Simulation summary

When a neutral P vacancy in GaBPAs in R3m (under -1.2% of biaxial strain in the (0001) plane (on the ordered crystal's own axes), 28-atom cell) is calculated with hybrid DFT (HSE06), the theoretical widest gap in the density of states around EF is 0.612 eV, the theoretical HOMO-LUMO gap is 0.589 eV, the cell spin magnetic moment is 0.999 μ_B and the maximum atom-resolved spin moment is 0.295 μ_B.
We ran DD-RSH-CAM on AlInCu₂S₂Se₂ in P1 and found that its theoretical widest gap in the density of states around EF is 2.096 eV and its theoretical HOMO-LUMO gap is 2.096 eV.
We ran DD-PBE0 on neutral antisite indium on the scandium sublattice (In_Sc) in GaIn₃Sc₂N₆ in C2/m (36 atoms/cell) (remark: doubtful: the cells may differ in a second way, such as a distortion that only some of them made, so their differences needn't come from the stated change) and found that its theoretical widest gap in the density of states around EF is 1.294 eV and its theoretical HOMO-LUMO gap is 1.294 eV.
We ran B1WC on a neutral Ru vacancy in RuSbP in Pmn21 (24-atom cell) and found that its theoretical widest gap in the density of states around EF is 0.472 eV and its theoretical HOMO-LUMO gap is 0.472 eV.
We ran LC-ωPBE on Hg₅Cd₂Te₇ in I4̄m2 and found that its theoretical widest gap in the density of states around EF is 4.315 eV and its theoretical HOMO-LUMO gap is 4.315 eV.
When InGeO3 in P-31m is calculated with N12-SX, the theoretical widest gap in the density of states around EF is 2.866 eV and the theoretical HOMO-LUMO gap is 2.866 eV.
When Al₂Ga₆P₃As₅ in Pm is calculated with DD-PBE0, the theoretical widest gap in the density of states around EF is 1.682 eV and the theoretical HOMO-LUMO gap is 1.682 eV.
When MgGeAs2 in I-42d is calculated with DD-r²SCANH, the theoretical widest gap in the density of states around EF is 1.736 eV and the theoretical HOMO-LUMO gap is 1.736 eV.
In the lab, undoped In2Ge2O7 (C2/m) shows a band gap of 4.43 eV. We ran hybrid DFT (HSE06) on ruthenium at the germanium position (Ru_Ge) in In₂Ge₂O₇ in Fd3̄m (1 out of 8) and found that its theoretical widest gap in the density of states around EF is 2.079 eV, its theoretical HOMO-LUMO gap is 2.079 eV and its cell spin magnetic moment is 2 μ_B.
When Si substituting for Al (site 1 of 3) in GaAl2Sb3 in P2 (1 in 8) is calculated with N12, the theoretical widest gap in the density of states around EF is 0.413 eV and the theoretical HOMO-LUMO gap is 0.000 eV.
When Sn₂NiRuTa₂ in I4̄2d is calculated with DFT (LDA), the theoretical widest gap in the density of states around EF is 0.302 eV and the theoretical HOMO-LUMO gap is 0.302 eV.
When GaSH in P1 is calculated with HSE06+D3(BJ), the theoretical widest gap in the density of states around EF is 3.094 eV and the theoretical HOMO-LUMO gap is 3.094 eV.
When phosphorus at the silicon position (P_Si) in Mg₂Li₄SiGe in Cmm2 (1 out of 4) is calculated with r²SCAN0 (remark: doubtful), the theoretical widest gap in the density of states around EF is 0.486 eV, the theoretical HOMO-LUMO gap is 0.000 eV, the cell spin magnetic moment is 0.000 μ_B and the maximum atom-resolved spin moment is 0.000 μ_B.
We ran HISS on VZrO₄ in P2/c (remark: doubtful) and found that its theoretical widest gap in the density of states around EF is 3.635 eV.
We ran r²SCAN+rVV10 on a neutral oxygen monovacancy (V_O) (site 1 of 5) in CrPO₅ in Cc (28 atoms/cell) and found that its theoretical widest gap in the density of states around EF is 0.410 eV and its theoretical HOMO-LUMO gap is 0.410 eV.
In the lab, GaSe (R3m) shows a band gap of 2.1 eV (Photoluminescence). When γ-GaSe in R3m is calculated with LDA (VWN), the theoretical widest gap in the density of states around EF is 0.538 eV and the theoretical HOMO-LUMO gap is 0.538 eV.
As measured, undoped ZrSiO4 (body-centred tetragonal, I41/amd) has a band gap of 6.5 eV (approximate). We ran HSE12s on Sb substituting for Zr in ZrSiO4 in I41/amd (1 in 8) (remark: doubtful) and found that its theoretical widest gap in the density of states around EF is 2.771 eV.
When neutral antisite aluminum on the indium sublattice (Al_In) (site 4 of 4) in AlIn₂PSb₂ in P3m1 (48 atoms/cell) is calculated with r²SCANh, the theoretical widest gap in the density of states around EF is 0.257 eV and the theoretical HOMO-LUMO gap is 0.257 eV.
We ran r²SCAN0 on In₄P₂AsSb in P3m1 (remark: doubtful: the k-mesh, or the interpolation on it, may be too coarse) and found that its theoretical widest gap in the density of states around EF is 1.017 eV and its theoretical HOMO-LUMO gap is 1.017 eV.
We ran DFT (LDA) on Al₃GaIn₃As₇ in Imm2 and found that its theoretical widest gap in the density of states around EF is 0.402 eV and its theoretical HOMO-LUMO gap is 0.402 eV.
We ran hybrid DFT (HSE06) on a neutral iron monovacancy (V_Fe) in alpha-FeSO₄ in Cmcm (36 atoms/cell) (remark: doubtful: the result may owe much to the strain of another method's geometry) and found that its theoretical widest gap in the density of states around EF is 0.863 eV and its theoretical HOMO-LUMO gap is 0.192 eV.
When BeO (wurtzite, P63mc) is measured, the band gap is 10.59 eV. We ran DD-RSH-CAM on zincblende BeO and found that its theoretical widest gap in the density of states around EF is 11.11 eV and its theoretical HOMO-LUMO gap is 11.11 eV.
We ran hybrid DFT (HSE06) on a neutral manganese monovacancy (V_Mn) (site 2 of 2) in MnNa₂SiSe₄ in P4̄ (32 atoms/cell) and found that its theoretical widest gap in the density of states around EF is 2.300 eV, its theoretical HOMO-LUMO gap is 0.611 eV, its cell spin magnetic moment is 5 μ_B and its maximum atom-resolved spin moment is 4.559 μ_B.
Measurements on undoped LiNbO3 (R3c) find a band gap of 4.0 eV (approximate value). When Te substituting for Nb in ferroelectric LiNbO3 in R3c (7.14% Te) is calculated with DFT-PBEsol, the theoretical widest gap in the density of states around EF is 2.098 eV and the theoretical HOMO-LUMO gap is 0.109 eV.